DFT results

ordered In$_{0.125}$Ga$_{0.875}$Se$_{0.875}$S$_{0.125}$ (P3m1, no. 156), -1% strain applied along the [11$\bar{2}$0] axis by SevenNet-0+D3(BJ) (machine-learned potential) => volume 24.9 Å³ per atom
Mg$_5$ZnO$_6$ (C2/m, no. 12), (001) biaxial strain, ε = -2% by PET-MAD-S 1.6 (machine-learned potential) => volume 9.1 Å³ per atom
HfGeSi$_2$O$_8$ (Pmmm, no. 47), 20 GPa by revTPSS => hole mass (harmonic mean over directions) 1.526 m_e
HfO$_2$ (Pca2$_1$, no. 29), 5 GPa by r²SCAN => lattice constant a 5.186 Å, lattice constant b 4.977 Å, lattice constant c 4.999 Å, density 10.83 g/cm³, mean distance to the nearest neighbour 2.044 Å, shortest distance from O to its first shell of neighbours 2.016 Å [observed: HfO2 (tetragonal, P42/nmc) at ambient pressure: density 10.01 g/cm³ (theoretical density)]
1T-TiTe$_2$ (P$\bar{3}$m1, no. 164), +2.4% strain applied along the [1$\bar{1}$00] axis by PBE+D3(BJ) => mean transverse strain -0.581 %
ordered LiNb$_{0.5}$Ta$_{0.5}$O$_3$ (R$\bar{3}$, no. 148), ordered R$\bar{3}$ structure with 0% unlike-atom pairs by revPBE (remark: doubtful: it includes the strain energy of another functional's geometry) => energy relative to the R3 order -1.617 meV/atom
L10 NiFe, +1.5% strain applied along the [001] axis by PBE (remark: without LO-TO splitting) => highest zone-center phonon frequency 278 cm⁻¹
NiAs-type NiSb by SevenNet-0 (machine-learned potential) => volume 17.5 Å³ per atom [observed: volume 17.22 Å³/atom (diffraction)]
Co$_2$PdSi$_6$ (P$\bar{3}$m1, no. 164), same cell size and shape as Co$_2$NiSi$_6$ by PBE => mean distance to the nearest neighbour 2.255 Å, mean distance from the Pd site to its 8 nearest neighbours 2.422 Å
NaTlI$_2$ (P4/mmm, no. 123) by MACE-MPA-0 (machine-learned potential) => volume 36.7 Å³ per atom
Mg3ZnO4 (Cmmm) by optB86b-vdW => formation energy -2.61 eV per atom
TiSiO$_4$ (P6$_3$mc, no. 186) by PBE (remark: without LO-TO splitting) => highest zone-center phonon frequency 1106 cm⁻¹
Sc$_2$Ni$_2$SnS (R3m, no. 160), (0001) biaxial strain, ε = -1% by LDA => calculated band gap 0.00 eV
Al3PAs2 (P3m1) by PBE => mean electron effective mass 0.33 electron masses
PbAlSiH (P3m1, no. 156) by optB88-vdW => volume 19.1 Å³ per atom
NiCr2Mn2Ge4 (Cmce) by PBE => largest spin moment on one atom 2.870 μB
WVC$_2$ (Pmm2, no. 25) by PET-OMAD-S (machine-learned potential) => formation energy -0.26 eV per atom
ordered Hf$_{0.5}$Zr$_{0.5}$O$_2$ (Pmmn, no. 59), +1.6% (001) biaxial strain, out-of-plane dimension fixed by PBE (remark: doubtful) => hole mass (harmonic mean over directions) 1.473 m_e
ordered Sc$_{0.5}$In$_{0.5}$N (P3m1, no. 156), 5 GPa by HSEsol => calculated smallest direct gap 2.586 eV
CaTl$_2$Si$_2$ (P4mm, no. 99), (110) biaxial strain, ε = -1% by PBEsol (remark: doubtful) => density of states within about 0.2 eV of the Fermi level 0.241 states/eV per atom
RuAg (R$\bar{3}$m, no. 166) by PBE (remark: doubtful) => density of states within about 0.2 eV of the Fermi level 1.198 states/eV per atom
NbSn3S6Se2 (Cm) by PBE (remark: doubtful) => density of states within about 0.4 eV of the Fermi level 0.274 states/eV per atom
ordered Ga$_{0.5}$Al$_{0.5}$As$_{0.5}$Sb$_{0.5}$ (R3m, no. 160), +2.4% (0001) biaxial strain, out-of-plane dimension fixed by LDA => calculated band gap 0.00 eV
ordered In$_{0.5}$Ga$_{0.5}$P$_{0.5}$Sb$_{0.5}$ (R3m, no. 160), (0001) biaxial strain, ε = -0.5% by PET-OMAD-S (machine-learned potential) => energy relative to the unstrained cell 0.430 meV/atom, mean in-plane stress, positive in tension -0.516 GPa
V$_2$O$_5$, 2D sheet, in-plane ε$_{xx}$ = ε$_{yy}$ = +1.5% by PBE => mean distance to the nearest neighbour 1.710 Å, height between the outermost atoms 6.989 Å, shortest distance from V to its first shell of neighbours 1.575 Å
BiInO$_2$Se (I4mm, no. 107) by LDA => density of states within about 0.2 eV of the Fermi level 0.192 states/eV per atom
MgSO (R3m, no. 160), (0001) biaxial strain, ε = +0.8% by PBEsol => strain normal to the (0001) plane -0.318 %
PtGeAs (F-43m) by PBE (remark: without LO-TO splitting) => highest zone-center phonon frequency 153 cm⁻¹
SrLa$_3$As$_3$S (P$\bar{6}$m2, no. 187) by PBEsol (remark: doubtful: the cell is unstable against strain in DFT) => elastic constant C11 53.83 GPa, elastic constant C12 85.79 GPa, elastic constant C13 16.94 GPa, elastic constant C33 103.3 GPa, elastic constant C44 17.71 GPa
RuNi2Cu (R3m) by PBE+D2 => density of states within about 0.2 eV of the Fermi level 1.276 states/eV per atom, mean Fermi velocity 2.595 10⁵ m/s, spin polarisation near the Fermi level -16.20 %, largest spin moment on one atom 0.385 μB
PbCd$_2$S$_2$Se (P3m1, no. 156) by PBE => formation energy -0.52 eV per atom
ordered Zr$_{0.125}$Ti$_{0.875}$N (P2/m, no. 10), +2.4% strain applied along the [001] axis by MACE-MPA-0 (machine-learned potential) => volume 10.0 Å³ per atom